First-principles data

L10 CoPt by BEEF-vdW => V/N 13.7 Å3/atom [expt.: volume = 13.34 Å³/atom (diffraction)]
Cs4Au2PBi (Amm2) by optB88-vdW => V/N 40.6 Å3/atom
Ba₂AgCuS₄ (barium silver copper sulfide) (#123) by HSE06 hybrid DFT => V/N 25.2 Å3/atom
CoNi2Cu3Sn6 (R-3) by HSE06 hybrid DFT => V/N 17.7 Å3/atom
Si2GeSn (Fmm2), +0.5% uniaxial strain along [001] by r2SCAN meta-GGA => V/N 25.4 Å3/atom
AlB₂ (aluminum boride) (#191), -1.2% uniaxial strain along [11-20] by DFT (PBEsol) => V/N 8.4 Å3/atom
intermetallic MnCoNiCd (#216) by DFT (PBEsol) => V/N 12.8 Å3/atom
ZnGaSnSb3 (Imm2) by HSE06 hybrid DFT => V/N 30.9 Å3/atom
LiCa2AgF6 (R3) by PET-MAD-S 1.6 (machine-learned potential) => V/N 14.1 Å3/atom
Ir2AgAuSn8 (I4/mmm) by DFT (PBEsol) => V/N 22.9 Å3/atom
AlB₃N₃As (#8) by PET-OMat-S (machine-learned potential) => V/N 10.6 Å3/atom
In2Al3As5 (I-4m2), at 1 GPa by r2SCAN+SOC => V/N 24.6 Å3/atom
L12 Au₃Cu by r2SCAN meta-GGA => V/N 16.1 Å3/atom [expt.: volume = 15.76 Å³/atom (diffraction)]
intermetallic Ti₄CuHg₃ (#139) by r2SCAN meta-GGA => V/N 17.5 Å3/atom
Cs2Na2PoTe (Imma) by r2SCAN meta-GGA => V/N 42.0 Å3/atom
CuNiGaAl (P4mm) by MS0 => V/N 12.3 Å3/atom
TiBC (#194) by DFT (PBEsol) => V/N 7.9 Å3/atom
NaAgAl₂S₄ (sodium silver aluminum sulfide) (#82), -1% biaxial strain in the (001) plane by HSE06 hybrid DFT => V/N 22.0 Å3/atom
corundum-type In2O3 (R-3c), +1.5% biaxial strain in the (11-20) plane by DFT (PBEsol) => V/N 13.0 Å3/atom [expt.: unstrained In2O3 (R-3c): volume = 12.61 Å³/atom (diffraction)]
Lu₂HfO₅ (lutetium hafnium oxide) (#15) by DFT (PBEsol) => V/N 13.4 Å3/atom
BaMg₂O₃ (barium magnesium oxide) (#71), at 12 GPa by rigid-ion Morse (force field) => V/N 12.2 Å3/atom
HgBe4Se2Te3 (R3m) by DFT (PBEsol) => V/N 22.1 Å3/atom
pyrochlore Lu₂V₂O₇ (#227) by HSE06 hybrid DFT => V/N 11.0 Å3/atom
Ga2Te3 (C2/m) by rVV10 => V/N 32.3 Å3/atom